| Crystal | Space group | Case | experimental value | Functional | Remark | Result |
|---|---|---|---|---|---|---|
| PtSe2 | - | sheet | - | PBEsol | - | conduction band minimum below the vacuum level 4.34 eV |
| KPb2Br5 | I4/mcm | - | - | PBEsol | - | cell volume per atom 31.4 A^3/atom |
| Fe3Mn | R-3m | - | - | MACE-MPA-0 (machine-learned potential) | without LO-TO splitting | top zone-centre optical mode 240 1/cm |
| AgCu3OS | R3m | - | - | PBE+U+D3 | - | directionally averaged hole effective mass (harmonic mean) 0.553 m_e; VRH shear modulus G 7.05 GPa; E_Hill 20.38 GPa; elastic stiffness constant C11 67.89 GPa; elastic stiffness constant C12 50.85 GPa |
| SnGeSe4 | P2/m | +1.5% biaxial strain in the (100) plane | - | LDA | doubtful | N(E) within ~0.2 eV of EF 0.217 states/eV per atom; strain energy 3.098 meV/atom |
| bismuth tantalate | I41/a | - | BiTaO4 (Pnna): volume 13.72 Å³/atom (diffraction) | PBEsol | - | cell volume per atom 13.2 A^3/atom |
| PbZrO2Se | P4/mmm | - | - | r2SCAN | doubtful: it includes the strain energy of another functional's geometry | E_form -2.08 eV/atom |
| ordered Si1.5Ge0.5C | Imm2 | uniaxially strained by +1.6% along [100] | - | LDA | - | N(E) within ~0.2 eV of EF 0.130 states/eV per atom |